Simulation summary

crystal; symmetry; system; functional; remark; atomic volume [Å3/atom]; experiment
HfMoN2F2; P-4m2, No. 115; -; rVV10; -; 11; -
Ca2HgGa2O6; R-3m; -; MACE-MPA-0 (machine-learned potential); -; 17; -
Y3ReB7; Cmcm, No. 63; -1.6% (001) biaxial strain; PET-OMat-S (machine-learned potential); -; 12; unstrained Y3ReB7 (Cmcm): volume = 11.98 Å³/atom (diffraction)
ZnGa2S4; P-42m; -; PET-OMAD-S+D3(BJ) (machine-learned potential); -; 19; -
Sr2ZrTiO6; P4mm, No. 99; -; GGA-PBE; -; 14; -
post-perovskite Ga2O3; -; -; GFN1-xTB (tight binding); -; 10; Ga2O3 (C2/m): volume = 10.44 Å³/atom (273 K, diffraction)
W2CoCu; P4/mmm; -; r²SCAN; -; 13; -
In3BAs4; Pm; -; GGA-PBE; -; 25; -
Co2Cu; I4/mcm, No. 140; P = 6 GPa; PET-OMat-S (machine-learned potential); -; 11; -
RuPtO4; Cmmm, No. 65; +0.5% uniaxial deformation along [010]; SevenNet-l3i5 (machine-learned potential); -; 11; -
LuAg2In; Fm-3m, No. 225; -; RPBE; -; 22; -
CoAuNi2Si4; Pm; -1% biaxial strain in the (001) plane; GFN1-xTB (tight binding); doubtful: it relaxed to a cell whose proportions differ from the given one's by over 8%; 14; -
LaIr5; P6/mmm, No. 191; -; SevenNet-0 (machine-learned potential); -; 18; volume = 17.68 Å³/atom (diffraction)
Cs2PtI6; Fm-3m, No. 225; +1.6% (111) biaxial strain; SevenNet-0 (machine-learned potential); -; 46; unstrained Cs2PtI6 (Fm-3m): volume = 40.73 Å³/atom (diffraction)
Al3V3N8; Pm, No. 6; -; SevenNet-l3i5 (machine-learned potential); -; 12; -
Tl2LiScF6; Fm-3m, No. 225; P = 6 GPa; LDA; -; 12; -
HfTa2W2C5; Imm2, No. 44; +1.2% uniaxial deformation along [010]; GGA-PBEsol; -; 11; -
RbBSe3; P2_1/c, No. 14; -0.8% (100) biaxial strain; r²SCAN; -; 27; unstrained RbBSe3 (P21/c): volume = 26.77 Å³/atom (diffraction)
In6NP3Sb2; P3m1, No. 156; -; PET-OMat-S (machine-learned potential); -; 28; -
TaVS5; Pm, No. 6; -; LDA; -; 19; -
Cu6PAs; P4/mmm; -; GGA-PBE; -; 13; -
Ge2Si; P3m1; +3% biaxial strain in the (0001) plane; GFN1-xTB (tight binding); -; 25; -
BiSbSe3; C2/m, No. 12; -; PET-OMat-S+D3(BJ) (machine-learned potential); -; 27; -
Ni3Bi4; C2/m, No. 12; -; GGA-PBE; -; 22; -